Simulation summary

Calculations on La3ReO6Cl3 in P63/m with r2SCAN yield a distance between the nearest rhenium and oxygen atoms of 1.92 Å, a distance between the nearest lanthanum and oxygen atoms of 2.44 Å and a distance between the nearest lanthanum and chlorine atoms of 2.97 Å.

With r2SCAN, we obtain for Pt2Cu5Ge in Pbam a bare Drude plasma energy of 4.88 eV, a smallest eigenvalue of the unscreened plasma frequency tensor of 4.48 eV, a lowest plasmon energy of 16.49 eV, a plasmonic FOM (−Re ε/Im ε) at 633 nm of 0.57, an opaque-surface solar absorptance α_sol of 32 % and a visible light transmittance of a 10 nm film of 28 %.

With r²SCAN+rVV10, we obtain for CsHBrF in Pm, #6 an energy separation ΔE to the next valence band of 0.23 eV.

With r2SCAN, we obtain for AgCaF6 in P-1, #2 a mean atomic spin moment of silver including its induced spin density of 1 μB.

With r²SCAN+rVV10 shifted to the HSE06 gap, we obtain for Li3Tl3ZnBr8 in R-3m a direct absorption edge (α = 1 μm⁻¹) of 3.94 eV, a calculated absorption onset relative to the band gap of 1.32 eV, a direct absorption edge (α = 10 μm⁻¹) of 4.23 eV, an α_direct at λ = 589 nm of 0.00 per μm and a maximum theoretical PV efficiency for a 0.5-micrometer-thick absorber (direct absorption only) of 0.1 %.

Calculations on Ir2Zr in I4_1/amd, #141 with r2SCAN yield a spectral reflectance R(λ) at 450 nm of 56 %, a spectral reflectance R(λ) at 550 nm of 54 %, a spectral reflectance R(λ) at 633 nm of 56 % and a spectral reflectance R(λ) at 650 nm of 55 %.

Calculations on C7H6AuCl3N2 in Cc, #9 with r²SCAN+rVV10 yield an average volume per atom of 13.3 Å^3/atom. In experiments on C7H6AuCl3N2 (Cc), the volume is 13.39 Å³/atom (110 K, diffraction).

With r2SCAN, we obtain for Ga3Cu3Mg in R-3, #148 a Cu 3d projected DOS at the Fermi level (states/eV per Cu atom) of 0.077, a Ga 4s projected DOS at the Fermi level (states/eV per Ga atom) of 0.037 and a Ga 4p projected DOS at the Fermi level (states/eV per Ga atom) of 0.31.